Simulation summary

HSE gives Li substituting for Cu in H2CuSe2O6 (P21/c) (1 in 4) (remark: not the ground state; doubtful) a calculated largest eigenvalue gap in the neighborhood of the Fermi level of 2.644 eV.
HSE12 predicts that Te substituting for I (3-fold site) in Cs2Li3I5 (C2/m) (10% Te) has a calculated largest eigenvalue gap in the neighborhood of the Fermi level of 2.663 eV, a calculated energy gap between occupied and unoccupied states of 1.949 eV, a M_tot per cell of 1 Bohr magnetons and a largest local spin magnetic moment μ_spin of 0.579 Bohr magnetons.
evGW0@r²SCAN gives Hf_Ti (site 2 of 2) in Th2S3-type Ti2O3 (Pnma, #62) (doped with 6.25% hafnium) (remark: doubtful) a calculated largest eigenvalue gap in the neighborhood of the Fermi level of 0.687 eV and a calculated energy gap between occupied and unoccupied states of 0.687 eV. Experiment gives undoped Ti2O3 (corundum, R-3c) a band gap of 0.1 eV (earlier experiment).
TASK gives Cr3K2O10 (P21/c, #14) a calculated largest eigenvalue gap in the neighborhood of the Fermi level of 2.308 eV and a calculated energy gap between occupied and unoccupied states of 2.308 eV.